{"compound": "CdLi2Br4", "space_group": "Cmmm", "method": "r2SCAN+rVV10", "V/N [A^3/atom]": 24.0}
{"compound": "alpha-GeSe", "method": "r2SCAN+D4", "density [g/cm^3]": 5.25, "E_compound − E_competing phases [meV atom⁻¹]": 18, "measured": "density 5.6 g/cm³"}
{"compound": "PtRuP6", "space_group": "Pn-3", "method": "DFT-HSE06", "computed minimum direct band gap [eV]": 0.10}
{"compound": "Mg3Al2Si6O18", "space_group": "Cccm", "method": "DFT-r2SCAN", "compression modulus [GPa]": 137}
{"compound": "Zn2SiO4", "space_group": "Fddd", "method": "DFT-r2SCAN", "density [g/cm^3]": 4.99, "E_compound − E_competing phases [meV atom⁻¹]": 94, "atomization energy per atom [eV per atom]": 4.88, "measured": "Zn2SiO4 (willemite, R-3): density 3.9 g/cm³"}
{"compound": "ordered Sn0.5Si0.5F3", "space_group": "R-3m", "system": "(11-20) facet", "method": "r2SCAN+rVV10", "surface energy γ [J m-2]": 0.35}
{"compound": "Au2Ag2SiSe4", "space_group": "C2", "system": "temperature: 900, bands: hse06, carriers: holes, doping: 19", "method": "phonons at Γ and the response to a field (r2SCAN+rVV10)", "AMSET input static dielectric constant ε0": 12.5, "effective polar-optical-phonon (POP) energy [meV]": 10}
{"compound": "ordered Sr4BeGe0.5Si2.5B2O14", "space_group": "P-4", "method": "HSE06, on the structure from r2SCAN", "ion-clamped dielectric constant from the HSE06 hybrid functional": 2.85}
{"compound": "LuBi", "space_group": "P-6m2", "method": "Boltzmann transport in two models of scattering (r2SCAN's bands fitted to HSE06's, with spin-orbit coupling)", "two-signed thermoelectric power at T = 600 K [μV/K]": 0.0}
{"compound": "ordered Ga0.5Al1.5Se3", "space_group": "P1", "method": "DFT-r2SCAN", "magnetic moment [μ_B/atom]": 0.00}
{"compound": "SnSe", "space_group": "R3m", "system": "(12-32) surface", "method": "r2SCAN+rVV10", "surface energy γ [J m-2]": 0.36}
{"compound": "Ru5Ag3Te10", "space_group": "P21/c", "system": "gap: HSE06, wavelength: 365, period: 100, width: 30, height: 150", "method": "Meep, on r2SCAN+rVV10", "extinction ratio of the wire grid at 365 nm [dB]": 44.5, "WGP transmittance at 365 nm [%]": 61}
{"compound": "TiNiNa2O4", "space_group": "P2/m", "method": "DFT-r2SCAN", "lowest optical phonon frequency ω_opt(Γ) [cm^-1]": -97}
{"compound": "In2TlS4", "space_group": "Fd-3m", "method": "r2SCAN, harmonic", "lowest optical phonon frequency ω_opt(Γ) in r2SCAN (< 0 if imaginary) [cm^-1]": 50, "highest optical phonon frequency at the Gamma point calculated with r2SCAN without LO/TO splitting [cm^-1]": 311, "lowest cell-doubling phonon frequency (r2SCAN, negative if imaginary) [cm^-1]": -77, "r2SCAN most negative phonon frequency (0 if no imaginary modes) [cm^-1]": -77, "highest r2SCAN phonon frequency [cm^-1]": 321}
{"compound": "SnP", "space_group": "P-3m1", "method": "G₀W₀@r2SCAN", "τe at 2 eV (G₀W₀) [fs]": 11.0, "λ_IMFP of electrons at an energy of 2 eV (G0W0) [nm]": 7.4, "λ_IMFP of electrons at an energy of 5 eV (G0W0) [nm]": 1.8, "inelastic lifetime τ of 2 eV holes in the G0W0 approximation [fs]": 11.8, "hole IMFP at 2 eV (G0W0) [nm]": 8.1}
{"compound": "VOF", "space_group": "Pnma", "method": "r2SCAN+U", "density [g/cm^3]": 3.92, "E_compound − E_competing phases [meV atom⁻¹]": 32, "measured": "VOF (rutile, P42/mnm): density 4.46 g/cm³ (directly observed density)"}
{"compound": "GaSbTe", "space_group": "R-3m", "method": "r2SCAN+rVV10", "density [g/cm^3]": 5.49, "E_compound − E_competing phases [meV atom⁻¹]": 31, "atomization energy per atom [eV per atom]": 3.02}
{"compound": "Y2SbTe3", "space_group": "P-4m2", "method": "r2SCAN+rVV10", "V/N [A^3/atom]": 28.4}
{"compound": "PF3", "space_group": "Pnma", "method": "r2SCAN+rVV10", "magnetic moment [μ_B/atom]": 0.00}
{"compound": "IrTe4", "space_group": "P2/m", "method": "vdW-DF-cx", "ΔEf [eV per atom]": -0.13}
{"compound": "Zr3S4", "space_group": "Pm-3m", "method": "DFT-r2SCAN", "rigidity modulus [GPa]": 64, "modulus of elasticity in tension [GPa]": 164}
{"compound": "WInN2", "space_group": "P-6m2", "method": "rev-vdW-DF2", "ΔEf [eV per atom]": -0.30}
{"compound": "U2Ra2O7", "space_group": "Cmcm", "method": "r2SCAN+U", "compression modulus [GPa]": 96}
{"compound": "AlCs2Te2I", "space_group": "I-4m2", "method": "DFT-r2SCAN", "computed Eg [eV]": 1.63}
{"compound": "Hf2MnS4", "space_group": "Fd-3m", "method": "DFT-r2SCAN", "magnetic moment [μ_B/atom]": 0.61}
{"compound": "PtGeTe", "space_group": "Pca21", "method": "Boltzmann transport at a constant relaxation time (r2SCAN's bands fitted to HSE06's, with spin-orbit coupling)", "CRTA Seebeck coefficient α at an n-type doping level of 10²¹ cm⁻³ and 600 K [μV/K]": -61, "hole conductivity effective mass at p = 10²¹ cm⁻³ and 600 K [m_e]": 0.38, "Seebeck coefficient at 600 K and a hole concentration of 10²¹ cm⁻³ in the constant relaxation time approximation [μV/K]": 94, "n-type power factor anisotropy at 600 K (best-axis peak over worst-axis value at the same doping)": 1.5, "peak σS² along the most favourable axis relative to σS² along the least favourable axis at equal p-type doping (600 K)": 1.2, "Fermi surface complexity factor at an electron concentration of 10²¹ cm⁻³ and 600 K": 3.0}
{"compound": "Nb2H3", "space_group": "Fdd2", "system": "spin-orbit: if heavy", "method": "DFT-r2SCAN", "α²F-weighted log-average phonon energy from r2SCAN, including any correction for SOC [meV]": 18.8, "clean-limit λL (r2SCAN, SOC-corrected where applicable) [nm]": 44, "coherence length ξ of the defect-free superconductor from r2SCAN, with any correction for spin-orbit interaction [nm]": 28, "relative spread of the superconducting gap over the Fermi surface (r2SCAN, with any SOC correction) [%]": 44, "λ⟨ω²⟩ (r2SCAN, with any SOC correction) [meV²]": 2648}
{"compound": "Sc3CoGa2Al9", "space_group": "P4/mmm", "system": "(113) surface, no spin", "method": "DFT-r2SCAN", "surface energy γ [J m-2]": 1.52}
{"compound": "Bi2O3", "space_group": "P-421c", "method": "DFT-r2SCAN", "V/N [A^3/atom]": 17.4, "measured": "volume 16.91 Å³/atom (diffraction)"}
{"compound": "W3Ti", "space_group": "Immm", "method": "DFT-r2SCAN", "magnetic moment [μ_B/atom]": 0.00}
{"compound": "HfMg2N2", "space_group": "P-3m1", "system": "spin-orbit: if heavy", "method": "Ziman's formula (on r2SCAN's electron-phonon coupling, with PBEsol's spin-orbit correction)", "relative increase in electron-phonon resistivity with temperature at room temperature in r²SCAN (spin-orbit correction included, if any) [% per K]": 0.476}
{"compound": "Be2CoFe", "space_group": "I4/mmm", "system": "(112) facet", "method": "DFT-r2SCAN", "WF [eV]": 5.05}